Calculated properties

| Formula | Symmetry | Case | Theory | Remark | Result | observed |
|---|---|---|---|---|---|---|
| PtNi2F8 | C2/m | - | DFT (r2SCAN) | not the ground state; doubtful | hole eff. mass (directional harmonic avg.) 7.027 m_0 | - |
| Ni3Sn-type InNi3 | - | - | hybrid DFT (HSE06) | - | electronic density of states near the Fermi level (within about 0.4 eV) 0.392 states/eV per atom; spin polarization near the Fermi level -34.42 %; largest on-site spin moment 0.627 μB | - |
| Bi2SrO6 | P-31m | - | DFT (r2SCAN) | - | calculated largest Eg near the Fermi energy 1.697 eV; calculated HOMO-LUMO energy gap ΔEHL 1.697 eV | optical gap = 1.93 eV (diffuse reflectance) |
| AlCo2Ta | Fm-3m | - | OFR2 | - | electronic density of states near the Fermi level (within about 0.4 eV) 0.266 states/eV per atom; spin polarization near the Fermi level 83.02 %; largest on-site spin moment 1.054 μB | ordered moment = 0.75 μB (for Co) |
| CaHF | Pmc2_1 | - | DFT (PBEsol) | - | me* 1.18 m_0 | - |
| Ni3Nb | P6_3/mmc | (10-10) surface plane, 8.8-Å-thick slab | DFT (LDA) | - | calculated bandgap 0.00 eV | - |
| CuZr4As | P4/mcc | Li replacing Cu (Li_Cu), sublattice concentration 1/4 | HISS | - | electronic density of states near the Fermi level (within about 0.4 eV) 0.648 states/eV per atom | - |
| ordered Cd0.6Zn0.4Te0.8Se0.2 | Cm | - | PET-MAD-S 1.6 (machine-learned potential) | - | modulus of rigidity (Hill average) 17.10 GPa; Young's modulus (Voigt–Reuss–Hill average) 45.25 GPa; highest Gamma-point phonon wavenumber of the calculated cell 194.2 cm⁻¹; mixing energy relative to Cd3Zn2Se5 and Cd3Zn2Te5 in the Cm structure 12.62 meV atom⁻¹; Poisson's ratio νH in the Hill approximation 0.323; longitudinal sound velocity vl (polycrystalline) 3.396 km s⁻¹ | - |